monoclinic cobalt monogermanide (C2/m), -2.4% biaxial strain parallel to (001)
functional: DFT-PBE
calculated band gap: 0.00 eV
observed: unstrained CoGe (P213): band gap = 0 eV (metallic, no gap)

MoNbS8W2 (Pmm2)
functional: LAK
density of states within about 0.4 eV of the Fermi energy: 0.210 states/eV per atom

Cl6MoV (P-31m), in the VMoBr6 lattice
functional: RPBE
density of states within about 0.2 eV of the Fermi energy: 0.631 states/eV per atom
spin polarization near EF: 58.81 %
largest local magnetic moment (spin contribution): 2.006 Bohr magnetons

InO3Sc (R-3), ε_biax = +1% in the (0001) plane, all other strains zero
functional: DFT-HSE06
calculated band gap: 4.39 eV

InGa2P3 (P3m1)
functional: DFT-PBEsol
θD from the mean sound velocity: 372.4 K

HfIn (Pm-3m)
functional: vdW-DF-cx
density of states within about 0.2 eV of the Fermi energy: 1.229 states/eV per atom
Fermi-surface average of vF: 3.862 10⁵ m/s

O4VW (Cmmm), opposite spins on successive (001) layers
functional: DFT-PBE
cell volume per atom: 10.8 Å3/atom

As2In3P (P3m1), +1% [0001] uniaxial strain
functional: DFT-PBE
average Poisson strain: -0.216 %

iron diantimonide (Pnnm)
functional: SCAN
remark: doubtful
density of states within about 0.2 eV of the Fermi energy: 0.113 states/eV per atom

Li2SnF6 (P-31m), +1% uniaxial strain along [11-20]
functional: DFT-HSE06
calculated direct band gap: 7.346 eV

IMn2P (Cm), -2% [100] uniaxial strain
functional: DFT-PBE
remark: doubtful
me*: 0.64 m₀

wurtzite ZnS (P63mc), started as wurtzite
functional: HSE06@PBE
calculated band gap: 3.21 eV
observed: band gap = 3.91 eV (2H, 2 K, gap at Gamma)

SnSiO4 (Cmmm), +1.5% biaxial strain in the (010) plane
functional: DFT-PBE
cell volume per atom: 10.5 Å3/atom

PtPd2NiGe4 (Pm)
functional: DFT-PBE
density of states within about 0.2 eV of the Fermi energy: 0.320 states/eV per atom

ZrFe6Si6 (Cmmm), +2.25% uniaxial strain along [1-100]
functional: DFT-PBE
remark: doubtful
magnetic moment per atom: 0.00 μB per atom

SiGe (Amm2), +2.4% biaxial strain in the (100) plane
functional: Tersoff (force field)
remark: without LO-TO splitting
highest-frequency Γ mode without LO–TO splitting: 466 cm-1
observed: Si0.5Ge0.5 (diamond-type random alloy, Fd-3m): highest zone-centre phonon = 490 cm⁻¹ (film, 300 K, Raman scattering)

AlEuGa3 (I4mm), uniaxially strained by +2.4% along [001], zero transverse strain
functional: DFT-PBE
remark: doubtful
density of states within about 0.2 eV of the Fermi energy: 0.385 states/eV per atom
spin polarization near EF: 43.77 %

HfPtSe3Te, sheet, +1.6% biaxial strain in its plane
functional: DFT-r2SCAN
remark: doubtful
electron affinity (EA): 4.62 eV

N5Sc3Y2 (C2/m), +1.5% biaxial strain parallel to (001)
functional: DFT-PBE
maximum first-shell bond length around scandium: 2.386 Å
out-of-plane strain normal to (001): -0.736 %

C5Hf3W3 (Cm), +1% biaxial strain parallel to (001)
functional: PET-OMat-S (machine-learned potential)
energy difference ΔE with respect to the unstrained lattice: 3.703 meV per atom
mean in-plane stress (negative in compression): 4.853 GPa

ordered SnSe0.25Te0.75 (P4/mmm), in the Ge4SeTe3 lattice
functional: DFT-PBEsol
density of states within about 0.2 eV of the Fermi energy: 0.182 states/eV per atom

La2Lu2O9Y2 (P3m1)
functional: DFT-r2SCAN
me*: 1.95 m₀

CoMn2NiP2 (R3m), under an applied pressure of 6 GPa
functional: DFT-PBEsol
magnetic moment per atom: 1.17 μB per atom

AgHf2In (P4mm)
functional: DFT-PBE
remark: doubtful: it includes the strain energy of another functional's geometry
formation energy per atom: -0.06 eV atom⁻¹

titanium monosilicide (Cmmm), +1% biaxial strain parallel to (010)
functional: DFT-PBEsol
cell volume per atom: 14.2 Å3/atom

C15 yttrium dialuminide
functional: DFT-PBE
remark: without LO-TO splitting
highest-frequency Γ mode without LO–TO splitting: 391 cm-1

Ce2O8PTa (Cm)
functional: DFT-PBE
largest local magnetic moment (spin contribution): 0.886 Bohr magnetons

B2FeNi (P2_1/m)
functional: rVV10
density of states within about 0.2 eV of the Fermi energy: 0.391 states/eV per atom

Ge4Si7Sn (Cm)
functional: HSE03
calculated direct band gap: 0.424 eV

GaGeSbSe4 (I-4m2)
functional: DFT-PBEsol
density of states within about 0.2 eV of the Fermi energy: 0.315 states/eV per atom

HfS8Sn2Zr (C2/m), -0.5% [010] uniaxial strain
functional: DFT-r2SCAN
calculated direct band gap: 0.740 eV

TiIrSi2 (P21/m), +2.25% uniaxial strain along [001]
functional: DFT-PBE
density of states within about 0.2 eV of the Fermi energy: 0.581 states/eV per atom